compound & symmetry & case & functional & remark & result & experiment \\
\hline
ordered Bi$_2$Te$_{1.5}$S$_{1.5}$ & - & 2D sheet & LAK & doubtful: it includes the strain energy of another functional's geometry & alloy formation energy referenced to the corresponding Bi$_2$Te$_3$ and Bi$_2$S$_3$ sheets 43.97 meV atom⁻¹ & - \\
AsP & R3m & - & r2SCAN+D3(BJ) & - & G$_{VRH}$ 47.11 GPa; aggregate Young's modulus Y (VRH) 110.4 GPa; mixing enthalpy (reference states: As and P, both in space group R-3m) 49.49 meV atom⁻¹; ν$_H$ 0.172 & - \\
Ni$_2$Au$_3$Al$_3$ & P4mm & - & PBE & - & near-Fermi-level density of states (DOS, window half-width ≈ 0.2 eV) 0.392 states/eV per atom & - \\
rocksalt indium monophosphide & - & point defect $\mathrm{Bi_{In}}$, site fraction 1/16 & r²SCAN & doubtful & near-Fermi-level density of states (DOS, window half-width ≈ 0.4 eV) 0.396 states/eV per atom & - \\
ordered Sn$_{0.5}$Si$_{0.5}$C & P3m1 & - & HSE06@PBE & - & computed largest gap near E$_F$ 2.006 eV; computed gap between the highest occupied and lowest unoccupied levels 2.006 eV & - \\
ordered Mg$_{0.5}$CdZn$_{0.5}$SO & Amm2 & neutral point defect $\mathrm{Zn_{i}}$, pure-element reservoirs, 32-atom supercell & PBE & - & defect formation enthalpy ΔH$_f$ 1.92 eV & - \\
Bi2Sb2S3Te3 & C2/m & sheet, 1 layer & HSE06@PBE & - & CBM depth below vacuum 4.47 eV & - \\
Mo4S6TeSe & - & sheet & LDA & doubtful & m$_h$* (harmonic average over directions) 4.281 m₀ & - \\
magnesium monoxide & - & (110) slab, film thickness 9.0 Å & rigid-ion Morse (force field) & - & surface energy per unit area 2.02 J m⁻² & MgO (Fm-3m): mean surface energy = 1 J/m² (298 K, in vacuum) \\
InBi & P4/nmm & Sn substituting for Bi, under +0.5% of biaxial strain in the (001) plane, 25% Sn & AM05 & - & near-Fermi-level density of states (DOS, window half-width ≈ 0.4 eV) 0.485 states/eV per atom & - \\
C54 titanium disilicide & Fddd & - & PBE & doubtful: it includes the strain energy of another functional's geometry & E$_{form}$ -0.54 eV/atom & formation enthalpy = -170.9 kJ/mol (powder, high-temperature calorimetry) \\
Au & - & (311) film, about 12 Å thick & PBE & - & unit-cell parameter a 2.938 angstrom; unit cell dimension b 9.746 angstrom; average nearest-neighbor distance 2.864 angstrom; thickness d from the bottommost to the topmost atom 10.97 angstrom & - \\
niobium gallium carbide MAX phase & - & neutral point defect $\mathrm{Ga_{i}}$, pure-element reservoirs, 32-atom supercell & PBE & doubtful: it includes the strain energy of another functional's geometry & defect formation enthalpy ΔH$_f$ 1.98 eV & - \\
rocksalt indium mononitride & Fm-3m & (110) slab, film thickness 6.6 Å & PBEsol & - & average nearest-neighbor distance 2.214 angstrom; film thickness (nucleus to nucleus) 4.828 angstrom; minimum nearest-neighbour distance 2.184 angstrom & - \\
Mg2Zn2S3Se & Pmm2 & - & PET-OMat-S (machine-learned potential) & - & E$_{form}$ -1.07 eV/atom & - \\
VTaNbC$_3$ & P3m1 & - & WC & - & near-Fermi-level density of states (DOS, window half-width ≈ 0.4 eV) 0.443 states/eV per atom & - \\
HfTa$_2$Si$_6$ & C222 & - & LAK & - & near-Fermi-level density of states (DOS, window half-width ≈ 0.4 eV) 0.209 states/eV per atom & - \\
W$_4$As$_3$Te$_2$I$_3$ & Pm & 2D sheet, number of layers: 1 & PBE+D3(BJ) & - & cleavage energy 0.60 J m⁻² & - \\
ordered Sn$_{0.75}$Ge$_{0.25}$O$_2$ & P2 & point defect $\mathrm{Ga_{Sn}}$ (site 1 of 3), site fraction 1/6 & PBE+D3 & - & computed largest gap near E$_F$ 1.218 eV; computed gap between the highest occupied and lowest unoccupied levels 0.000 eV & - \\
WTiO$_4$ & I-4m2 & (100) slab, film thickness 7.9 Å & PBE & - & electron work function 3.91 eV & - \\
PdNi$_3$Si$_4$ & Pm & neutral point defect $\mathrm{V_{Si}}$ (site 2 of 4), 32 atoms per supercell & PBEsol & - & average outward movement of the atoms coordinating the defect site -0.021 angstrom; maximum host-atom displacement 0.192 angstrom & - \\
ordered Ga$_{0.25}$Al$_{0.75}$As & P1 & - & PBE+D3(BJ) & - & computed largest gap near E$_F$ 1.401 eV; computed gap between the highest occupied and lowest unoccupied levels 1.401 eV & Ga0.25Al0.75As (alloy, F-43m): band gap = 2.0 eV (300 K, indirect, Schottky barrier photoresponse) \\
ordered InP$_{0.5}$Sb$_{0.5}$ & R3m & - & r²SCAN & - & near-Fermi-level density of states (DOS, window half-width ≈ 0.4 eV) 0.041 states/eV per atom & - \\
InScSe$_3$ & P6$_3$/mmc & (11-20) slab, film thickness 4.3 Å & PBE & - & E$_{vac}$ − E$_{VBM}$ 5.68 eV & - \\